HSE06+D3(BJ) predicts that ZrTiTe4 (P2/m) (-3% uniaxial strain along [001]) (remark: without LO-TO splitting) has a highest optical phonon frequency at Γ of 287 cm-1.

SevenNet-l3i5 (machine-learned potential) gives Zr2Pt3In2 (R-3m, rhombohedral) (remark: without LO-TO splitting) a highest optical phonon frequency at Γ of 172 cm-1.

PET-OMat-S (machine-learned potential) predicts that ordered ScTe0.5Se1.5 (P1, triclinic) (-4.5% biaxial strain in the (010) plane) (remark: without LO-TO splitting) has a highest optical phonon frequency at Γ of 283 cm-1.

DFT (PBEsol) gives ZnSiO3 ilmenite (at 5 GPa) (remark: without LO-TO splitting) a highest optical phonon frequency at Γ of 787 cm-1.

DFT (PBEsol) predicts that Ir7In (Fm-3m, cubic) (remark: without LO-TO splitting) has a highest optical phonon frequency at Γ of 234 cm-1.

DFT (PBEsol) gives Hg2Mg4SeTe5 (P3m1, trigonal) (-1.6% uniaxial strain along [11-20]) (remark: without LO-TO splitting) a highest optical phonon frequency at Γ of 295 cm-1.

DFT (r2SCAN) predicts that Mg3Y2La (P4/mmm) (remark: without LO-TO splitting) has a highest optical phonon frequency at Γ of 223 cm-1.

In experiments on unstrained GeO2 (rutile, P42/mnm), the highest zone-centre phonon is 870 cm⁻¹ (single crystal, nonpolarized backscattering Raman). DFT (r2SCAN) predicts that rutile GeO2 (+1.5% shear strain between [001] and [110]) (remark: without LO-TO splitting) has a highest optical phonon frequency at Γ of 855 cm-1.

DFT (PBEsol) predicts that K3MgCoBiO6 (C2, monoclinic) (remark: without LO-TO splitting) has a highest optical phonon frequency at Γ of 488 cm-1.

hybrid DFT (HSE06) predicts that TiV2C (Cmcm, orthorhombic) (remark: without LO-TO splitting) has a highest optical phonon frequency at Γ of 565 cm-1.

GFN1-xTB (tight binding) gives Al4NP2As (P-4m2, tetragonal) (remark: without LO-TO splitting) a highest optical phonon frequency at Γ of 430 cm-1.

GFN1-xTB (tight binding) gives Si2CGe (P-4m2, tetragonal) (-1.5% uniaxial strain along [100], other dimensions held) (remark: without LO-TO splitting) a highest optical phonon frequency at Γ of 553 cm-1.

DFT-LDA predicts that Rb2CdF6 (Fm-3m, cubic) (remark: without LO-TO splitting) has a highest optical phonon frequency at Γ of 472 cm-1.

DFT (PBEsol) gives Lu2Y2GaN5 (R-3m, rhombohedral) (remark: without LO-TO splitting) a highest optical phonon frequency at Γ of 586 cm-1.

MEAM (force field) predicts that Pt2Cu3 (R-3m, rhombohedral) (-1.2% biaxial strain in the (0001) plane) (remark: without LO-TO splitting) has a highest optical phonon frequency at Γ of 186 cm-1.

r²SCAN+D3(BJ) predicts that LaHBrI (R3m, rhombohedral) (at 2 GPa) (remark: without LO-TO splitting) has a highest optical phonon frequency at Γ of 1001 cm-1.

HSEsol gives ordered Sc0.5In0.5WN3 (Pm, monoclinic) (-1% biaxial strain in the (100) plane) (remark: without LO-TO splitting) a highest optical phonon frequency at Γ of 1021 cm-1.

DFT (r2SCAN) gives AgTlI2 (I4/mcm, tetragonal) (at 2 GPa) (remark: without LO-TO splitting) a highest optical phonon frequency at Γ of 138 cm-1.

EAM (force field) gives Ta8Al (I4/mmm) (remark: without LO-TO splitting) a highest optical phonon frequency at Γ of 244 cm-1.

PET-OMAD-S (machine-learned potential) gives ordered ZnS0.8Te0.2 (P3m1, trigonal) (-1% uniaxial strain along [1-100]) (remark: without LO-TO splitting) a highest optical phonon frequency at Γ of 341 cm-1.

DFT (PBEsol) predicts that YScPdZn (Amm2, orthorhombic) (remark: without LO-TO splitting) has a highest optical phonon frequency at Γ of 206 cm-1.

HSE06+D3 predicts that LaH2Br (R-3m, rhombohedral) (at 6 GPa) (remark: without LO-TO splitting) has a highest optical phonon frequency at Γ of 1225 cm-1.

DFT (PBEsol) gives GaAl2N3 (I-4m2) (+0.8% uniaxial strain along [100]) (remark: without LO-TO splitting) a highest optical phonon frequency at Γ of 759 cm-1.

DFT (r2SCAN) gives Ba4ZnCuO6 (C2/m) (remark: without LO-TO splitting) a highest optical phonon frequency at Γ of 533 cm-1.